Calculations on a (100)-oriented CsGaH4 surface in Pnma, orthorhombic (14.8 Å slab) with GGA-PBEsol yield an electron affinity of 1.65 eV. With r²SCAN, we obtain for the point defect Ti_V in CaVO2 in C2/m, monoclinic (1/8 substitution) a largest spin moment on one atom of 2.291 μB. With r²SCAN, we obtain for a (10-10)-oriented slab of Ca2Au6Sb (approximately 11 Å thick, indexed in the ordered unit cell, with Pt on the outermost Au sites) a work function of 4.05 eV. Calculations on the point defect Va_Ni (q = 0) (site 2 of 2) in CoNi4Si10 in C2/m, monoclinic (45-atom supercell, elemental reference states) with MACE-MPA-0 (machine-learned potential) yield a formation energy of 2.27 eV. With HSEsol, we obtain for an atomically thin sheet of ScInS3 in P21/m, monoclinic (layer count 1) a calculated band gap of 2.90 eV. With r²SCAN, we obtain for Rb2PbO3 in Pnma, orthorhombic a volume of 20.4 Å³/atom. Experiment gives Rb2PbO3 (Pnma) a volume of 20.16 Å³/atom (diffraction). With vdW-DF-cx, we obtain for the point defect Sb_In (q = 0) in InGa2P2Sb in Cm, monoclinic (36-atom supercell, elemental reference states) (remark: doubtful: it includes the strain energy of another functional's geometry) a formation energy of 1.86 eV. Calculations on the point defect Va_Mg (q = 0) (8-fold site) in Mg10LaPd2 in P-1, triclinic (26-atom supercell, elemental reference states) with PET-OMAD-S (machine-learned potential) yield a formation energy of 0.69 eV. With HSE12s, we obtain for the point defect Co_Ir in CaIrP in P213, cubic (1/8 substitution) a density of states within about 0.4 eV of the Fermi level of 0.190 states/eV per atom. Calculations on a (11-20)-oriented BaBi2O6 surface in P-31m, trigonal (11.2 Å slab) with MACE-MPA-0 (machine-learned potential) yield a surface energy of 0.75 J/m2. With vdW-DF, we obtain for an atomically thin sheet of InSb3S2Te4 in P1, triclinic (layer count 2) an electron affinity of 4.91 eV. With r2SCAN+SOC, we obtain for the point defect N_i (q = 0) in HfPdZn4 in P6/mmm, hexagonal (36 atoms/cell) a density of states within about 0.4 eV of the Fermi level of 0.306 states/eV per atom. With MACE-MPA-0 (machine-learned potential), we obtain for Ti4Mo4C3N5 in P3m1, trigonal a shear modulus (Hill average) of 134.3 GPa, a Young's modulus (Hill average) of 355.3 GPa, an elastic constant C11 of 518.1 GPa, an elastic constant C12 of 209.6 GPa, an elastic constant C13 of 241.1 GPa and an elastic constant C33 of 596.8 GPa. Calculations on a (100)-oriented Cd2ZnSeTe2 surface in Cmc21, orthorhombic (19.8 Å slab) with Stillinger-Weber (force field) yield a surface energy of 0.63 J/m2. With GGA-PBEsol, we obtain for a (10-10)-oriented slab of MgNi2In (approximately 11 Å thick, indexed in the ordered unit cell, with Tl on the outermost In sites) a work function of 4.53 eV. With HSE12s, we obtain for Fe3Pt4Ni2 in C2/m, monoclinic a density of states within about 0.2 eV of the Fermi level of 0.292 states/eV per atom, a spin polarisation near the Fermi level of -19.86 % and a largest spin moment on one atom of 3.832 μB. With SG4, we obtain for the point defect C_O (5-fold site) in Ti4O5 in I4/m, tetragonal (1/20 substitution) a density of states within about 0.4 eV of the Fermi level of 0.416 states/eV per atom. With MACE-MPA-0 (machine-learned potential), we obtain for CaTaNO2 in Pmc21, orthorhombic a volume of 13.0 Å³/atom. With HSE, we obtain for the (110) surface of SrAuAg in Pnma (7.9 Å film) a work function of 3.22 eV. With LDA, we obtain for the point defect Mn_Ni (14-fold site) in ScNi5Al4 in P4/mmm, tetragonal (1/20 substitution) a density of states within about 0.4 eV of the Fermi level of 0.514 states/eV per atom. Calculations on a (110)-oriented Ba2MgBi2 surface in Cmc21, orthorhombic (4.8 Å slab) with LDA yield an electron affinity of 1.82 eV. Calculations on the point defect Al_In (site 3 of 3) in In6GaN7 in I-4m2, tetragonal (16.7% Al-doped) with PBE0+SOC yield a calculated widest gap near the Fermi level of 1.814 eV and a calculated gap between filled and empty levels of 1.814 eV. Calculations on the point defect Va_Se (q = 0) (site 4 of 5) in ordered ZnS0.375Se0.625 in R3m, rhombohedral (48 atoms/cell) with DD-r2SCANH+SOC yield a calculated widest gap near the Fermi level of 2.556 eV and a calculated gap between filled and empty levels of 2.556 eV. Calculations on the point defect Pd_Se (q = 0) (3-fold site) in a sheet of Pd2Se3 (20 atoms/cell) with HISS yield an ionization potential of 5.90 eV. Calculations on the point defect O_i (q = 0) in ordered In0.5Ga0.5As0.5Sb0.5 in P2221, orthorhombic (32-atom supercell, elemental reference states) with mBEEF (remark: doubtful: it includes the strain energy of another functional's geometry) yield a formation energy of -1.74 eV. Calculations on a (11-20)-oriented slab of Sr2AsI (approximately 9 Å thick, indexed in the ordered unit cell, with Sb on the outermost As sites) with HSE yield an ionization potential of 4.04 eV. With PBEsol+DMFT, we obtain for Nb6ON5 in I4/mmm, tetragonal a largest lasting moment of a d shell in the paramagnet of 0.135 μB, a largest instantaneous moment of a d shell of 1.621 μB and a mass enhancement of the quasiparticles of 1.104. Calculations on the point defect Pb_S (q = 0) in MgPbSSe in P2/m, monoclinic (32 atoms/cell) with LAK yield a calculated widest gap near the Fermi level of 0.416 eV and a calculated gap between filled and empty levels of 0.218 eV. Calculations on ordered Zr0.5Ti0.5O2 in I41md, tetragonal with MS-PBEl yield a calculated smallest direct gap of 2.967 eV. Experimentally, Zr0.5Ti0.5O2 (alloy, Pbcn) has a band gap of 3.65 eV (diffuse reflectance at room temperature). With HSE, we obtain for a (001)-oriented PtNiZn3 surface in C2/c, monoclinic (6.4 Å slab) a work function of 4.72 eV. With MACE-MPA-0 (machine-learned potential), we obtain for ErZn2 in Imma, orthorhombic a volume of 19.7 Å³/atom. Calculations on Li3IrO4 in P-1, triclinic with GGA-PBEsol yield a largest spin moment on one atom of 0.800 μB.